Calculated properties

[PBEsol] Ti₅Ag₂C₃ in R-3m: ρ(300 K) = 45.4 μΩ-cm
[a learned potential] Sc₂SiS in I4₁/amd, pair: S Si: minimum ΔE_swap for one atom pair (MLIP energies and geometries, no DFT relaxation) = 0.31 eV, E(lowest other ordering) − E(crystal) from an ML potential (ML-relaxed cells without DFT relaxation, smallest cells only unless clearly negative in another) = 8 meV atom⁻¹
[r²SCAN] CaLaAs₂ in P6₃/mmc: shear modulus G = 33 GPa, modulus of elasticity in tension = 83 GPa
[r²SCAN+U] Lu₂Ni₂O₇ in Fd-3m: incompressibility = 219 GPa
[r²SCAN] FeSi-type RhSn: volume = 17.1 A^3/atom; vs observed: volume 16.90 Å³/atom (diffraction)
[r²SCAN] AgZnAl4 in P63/mmc: middle principal plasma frequency normalised by the highest = 0.90, solar absorptivity of a planar surface = 15 %, daylight transmittance at a film thickness of 10 nm = 10 %, plasmonic FOM (−Re ε/Im ε) at 633 nm = 1.47, 633 nm reflectivity = 84 %, ΔR between polarizations at 633 nm = 15 points
[Boltzmann equation in PET-MAD, on a structure that the potential relaxed and DFT didn't] LiLaOTe in P4/nmm, temperature: 300: coherence fraction κC/κL at 300 K (MLIP, BTE) = 2.46 %, four-phonon scattering rate normalized to the total rate for heat-carrying phonons at 300 K (BTE with MLP force constants) = 9.5 %, phonon MFP at 50% of cumulative κL at 300 K from the Boltzmann transport equation with an MLIP = 26.9 nm, a-axis lattice thermal conductivity at 300 K (BTE, machine-learned potential) = 7.23 W m⁻¹ K⁻¹, lattice thermal conductivity along the b axis at 300 K from the Boltzmann transport equation with a machine-learning potential = 7.23 W m⁻¹ K⁻¹, lattice thermal conductivity along the c axis at 300 K (BTE, MLIP) = 3.27 W m⁻¹ K⁻¹
[r²SCAN] Al6WO12 in P-1, temperature: 300: κL along c at 300 K (r2SCAN-BTE) = 7.02 W m⁻¹ K⁻¹
[HSE06] AlSbO₄ in Cmmm: calculated direct band gap = 3.82 eV
[r²SCAN] Rb3ScTe3 in C2/m: volume = 46.3 A^3/atom
[r²SCAN] HfAl₂Ge in I4/mmm: volume = 16.9 A^3/atom
[HSE06+D3] In₂Al₃BiSb₄ in R3m: calculated direct band gap = 1.04 eV, mass density = 5.46 g/cm³, decomposition energy (negative if stable) = 50 meV atom⁻¹